compound & symmetry & case & theory & remark & result & experiment \\
\hline
ZrTiO4 & P21/m & - & DFT (PBEsol) & - & formation enthalpy -3.31 eV per atom & ZrTiO4 (Pbcn): formation enthalpy = -2024.1 kJ/mol, or -3.4964 eV/atom (298 K) \\
tetragonal BiAgCs2I4Br2 & #139 & - & PET-OMAD-S (machine-learned potential) & - & highest phonon frequency at q = 0 for the cell used in the calculation 149.8 cm^-1 & - \\
orthorhombic GeSi3O8 & #65 & neutral silicon vacancy (V_Si) (site 1 of 2), 24-atom cell & DFT (PBE) & doubtful: the moment doesn't fit the electron count, so bands are partly filled on this k-mesh & calculated largest energy gap near the Fermi level 3.326 eV; calculated energy of the lowest unoccupied state relative to the highest occupied state 0.000 eV & - \\
orthorhombic VZrP(100) slab & #62 & 13.1 Å film & r2SCAN meta-GGA & doubtful: it includes the strain energy of another functional's geometry & surface energy σ 2.45 J m⁻² & - \\
rhombohedral Sb2Se2Te & #160 & free-standing 2D crystal, 1 layer & HSE06@PBE & doubtful & conduction band minimum below the vacuum level 4.51 eV & - \\
alpha-dirhodium trioxide(0001) slab & - & 4.6 Å film & r2SCAN meta-GGA & doubtful: it includes the strain energy of another functional's geometry & surface energy σ 1.47 J m⁻² & - \\
monoclinic GaAlIn4N6 & #8 & neutral indium vacancy (V_In) (site 1 of 4), 36-atom cell & DFT (PBE) & - & mean outward relaxation of the nearest neighbours around the defect 0.200 Å; displacement d_max of the most displaced host atom 0.268 Å & - \\
hexagonal NbFeSe4 & #187 & neutral niobium-on-iron antisite (Nb_Fe), 24-atom cell, from the pure elements & rev-vdW-DF2 & - & defect formation enthalpy ΔHf -1.89 eV & - \\
Nb2Se3Te & P3m1 & neutral Te-on-Se antisite (site 2 of 3), under +1% of biaxial strain in the (0001) plane, 24-atom cell, from the pure elements & PET-OMAD-S (machine-learned potential) & doubtful: it includes the strain energy of another functional's geometry & defect formation enthalpy ΔHf 0.73 eV & - \\
trigonal Ti2ZrN3(10-10) slab & #164 & 5.3 Å film & WC & doubtful: the average over energy may be far from the value at the Fermi level itself, and can even change the other way & near-Fermi-level density of states (DOS, window half-width ≈ 0.2 eV) 0.530 states/eV per atom & - \\
Na2MnCl4 & Pbam & (010) surface, 5.9 Å film & BLYP & - & largest local magnetic moment (spin contribution) 4.473 μB & - \\
monoclinic Si2GeN4 & #11 & - & PET-OMat-S (machine-learned potential) & - & volume per atom 11.3 A^3/atom & - \\
demicheleite-(I) (BiSI) & Pnma & - & PBE0@PBE & - & calculated minimum direct band gap 3.340 eV & smallest direct gap = 1.63 eV (room-temperature photoluminescence peak) \\
cubic Zn3MgO4 & #221 & nitrogen incorporated on the oxygen sublattice (N_O) (next to 2 Mg and 4 Zn), 1 in 16 & r2SCAN meta-GGA & - & a 4.260 Å; average bond length at the dopant site (6 nearest neighbors) 2.095 Å; lattice volume change on a per-atom basis 0.057 % & - \\
cubic Pb6SrBa & #225 & - & LAK & - & near-Fermi-level density of states (DOS, window half-width ≈ 0.4 eV) 0.418 states/eV per atom & - \\
InGaPSb & R3m & (11-20) surface, 6.3 Å film & DFT (PBEsol) & - & conduction band minimum below the vacuum level 4.82 eV & - \\
MgZn3S2Se2 & P3m1 & (11-20) surface, 6.0 Å film & PBEsol+D3(BJ) & - & E_vac − E_VBM 6.04 eV & - \\
AlSb & F-43m & (110) surface, 13.1 Å film & PBE+D3 & - & E_vac − E_VBM 4.66 eV & ionisation energy = 5.22 eV (single crystal, (110) face, 2e+17 carriers per cm³, 300 K, p-type, photoemission threshold) \\
trigonal Mo2Se3Te & #156 & arsenic incorporated on the selenium sublattice (As_Se) (site 2 of 3), under -1.5% of biaxial strain in the (0001) plane, 1 in 27 & DFT-LDA & - & calculated largest energy gap near the Fermi level 0.380 eV; calculated energy of the lowest unoccupied state relative to the highest occupied state 0.000 eV & Mo2Se3Te (alloy, P63/mmc): optical gap = 1.42 eV (1 layer, photoluminescence peak) \\
monoclinic GaBAl4N6 & #8 & - & DFT-LDA & - & calculated band gap 3.81 eV & - \\
YZrCl2 & R3m & sheet, 1 layer & r2SCAN+D3(BJ) & - & near-Fermi-level density of states (DOS, window half-width ≈ 0.2 eV) 0.780 states/eV per atom & - \\
alpha-tin(II) oxide & - & neutral interstitial lithium (Li_i), under -0.75% of biaxial strain in the (001) plane, 32-atom cell & optB88-vdW & - & near-Fermi-level density of states (DOS, window half-width ≈ 0.4 eV) 0.066 states/eV per atom & - \\
BaSrCd4P4 & C2/m & - & PBEsol+D3 & - & formation enthalpy -0.65 eV per atom & - \\
monoclinic SiSn(010) slab & #8 & 6.3 Å film, hydrogen-capped & PET-MAD-S 1.6 (machine-learned potential) & - & surface energy referenced to the bulk and molecular H2 0.346 J m⁻² & - \\
monoclinic ZnCdCl4 & #12 & free-standing 2D crystal, 1 layer & r2SCAN meta-GGA & - & E_vac − E_VBM 8.23 eV & - \\
spinel manganese thiochromite & - & - & DFT (PBE) & not the ground state & a 10.12 Å & a = 10.116 Å (X-ray diffraction of powdered crystals) \\
hexagonal NbCrC2 & #187 & - & DFT (PBE) & - & near-Fermi-level density of states (DOS, window half-width ≈ 0.2 eV) 0.581 states/eV per atom; average vF 3.003 10⁵ m/s & - \\
monoclinic Al3Ga4Sb7 & #8 & tellurium incorporated on the antimony sublattice (Te_Sb) (site 1 of 7), 1 in 21 & r2SCAN meta-GGA & - & a 19.01 Å; unit cell dimension b 4.381 Å; cell parameter along the c axis 10.67 Å; average bond length at the dopant site (4 nearest neighbors) 2.770 Å; lattice volume change on a per-atom basis 1.138 % & - \\
orthorhombic MoNb & #65 & neutral molybdenum vacancy (V_Mo), 32-atom cell & DFT (PBE) & - & mean outward relaxation of the nearest neighbours around the defect -0.023 Å; displacement d_max of the most displaced host atom 0.058 Å & - \\
cubic Li4Ag3NaS4 & #215 & - & SevenNet-0 (machine-learned potential) & - & volume per atom 18.8 A^3/atom & - \\
monoclinic Pt2Ni4GeSi5 & #6 & - & r2SCAN meta-GGA & - & near-Fermi-level density of states (DOS, window half-width ≈ 0.4 eV) 0.268 states/eV per atom & - \\
trigonal LuY2LaO6 & #156 & tin incorporated on the lutetium sublattice (Sn_Lu), 1 in 4 & DFT-LDA & doubtful: it includes the strain energy of another functional's geometry & substitutional energy 6.65 eV & - \\